First-principles data

PET-MAD-S 1.6 (machine-learned potential) run on Na2Cs2SeTe in P4mm finished: average volume per atom = 36.7 Å^3/atom
r²SCAN run on K6Au2IBr3 in C2 finished: total (electronic + ionic) dielectric constant = 5.4
HSE run on CdZnGe in Cmcm (remark: doubtful: it relaxed to a cell whose proportions differ from the given one's by over 8%) finished: theoretical electronic band gap = 0.00 eV
TASK run on TaWSe2Te2 in P-6m2 finished: mean density of states in a window of roughly ±0.2 eV centred on EF = 0.537 states/eV per atom
HSE run on antiperovskite Mn4N in Pm-3m, at 6 GPa finished: theoretical electronic band gap = 0.00 eV
DD-r2SCANH run on LiAlSe2 in I4/mcm finished: theoretical lowest direct bandgap = 4.180 eV [measured: LiAlSe2 (Pna21): band gap = 3.6 eV (powder, optical band gap)]
GGA-PBEsol run on Sn2Cd3S2Te3 in R-3m (remark: without LO-TO splitting) finished: highest Γ-point phonon frequency = 197 cm-1
GGA-PBEsol run on PbMg3Se2Te2 in Amm2 finished: lowest zone-center optical phonon frequency (negative if imaginary) = 19.15 cm-1, mean clamped-ion dielectric constant = 7.218, n∞ (orientational average) = 2.687
GGA-PBEsol run on V2ScN in Cmmm finished: bulk modulus B0 = 160 GPa
r²SCAN run on GaV2C in R3m finished: intrinsic resistivity at 300 K = 19.5 μΩ cm
MS0 run on BeZnSn2As4 in I-42m (remark: doubtful: it includes the strain energy of another functional's geometry) finished: formation energy from the elements = -0.21 eV/atom
r²SCAN run on LiLaSrSSe2 in Cmcm finished: mean clamped-ion dielectric constant = 5.439, n∞ (orientational average) = 2.332
r²SCAN run on CuTiZr in I4mm finished: formation energy from the elements = -0.12 eV/atom
WC run on GaNaSe2S in Cm finished: formation energy from the elements = -0.51 eV/atom
r²SCAN run on Ga2CuAsS2 in I-4m2 finished: mass per unit volume = 4.740 g/cc, mean distance to the closest neighbouring atom = 2.333 angstrom, cell length a = 3.843 angstrom, unit-cell parameter c = 16.23 angstrom, average of the 4 shortest interatomic distances from the S site = 2.322 angstrom
r2SCAN+D3(BJ) run on CdI2-type SiS2, +1% uniaxial strain along [11-20] finished: cell length a = 3.275 angstrom, unit-cell parameter c = 5.830 angstrom, mass per unit volume = 2.810 g/cc, mean distance to the closest neighbouring atom = 2.293 angstrom, shortest Si–neighbor distance in the first coordination shell = 2.293 angstrom, longest center-to-vertex distance in the Si coordination polyhedron = 2.309 angstrom [measured: unstrained SiS2 (Ibam): density = 2020 kg/m³ (298 K)]